DFT results

NiAs-type NiTe, -3% [0001] uniaxial strain
functional: DFT (PBEsol)
lowest optical phonon at the zone centre (negative if imaginary): 90.09 cm⁻¹

arsenopyrite FeAsS, (100) biaxial strain, ε = -2%
functional: PET-OMat-S (machine-learned potential)
volume: 14.0 Å³/atom
expt.: unstrained FeAsS (P21/c): volume 14.62 Å³/atom (diffraction)

Pb2TiRuO6 [#123]
functional: MACE-MPA-0 (machine-learned potential)
volume: 12.7 Å³/atom

InMn3Al2O9 [#36]
functional: r2SCAN meta-GGA
computed gap between filled and empty bands at the mesh's k-points, which can be wider than the band gap (0 if under 0.1 eV): 0.71 eV

rhombohedral In2O3
functional: SevenNet-0 (machine-learned potential)
volume: 13.3 Å³/atom
expt.: volume 12.61 Å³/atom (diffraction)

CuPt-ordered GaAlAs2 [R3m], at 1 GPa
functional: PBE0@PBE
computed band gap: 2.33 eV

GaAl2As3 [#9]
functional: DFT (PBEsol)
mean distance from the As site to its 4 nearest neighbours: 2.458 Å

ordered Mg0.25Cd0.5Hg0.25Te [#38]
functional: DFT (PBE)
lattice constant a: 4.676 Å
lattice constant b: 9.322 Å
lattice constant c: 13.19 Å
density: 5.545 g/cm³
mean distance to the nearest neighbour: 2.847 Å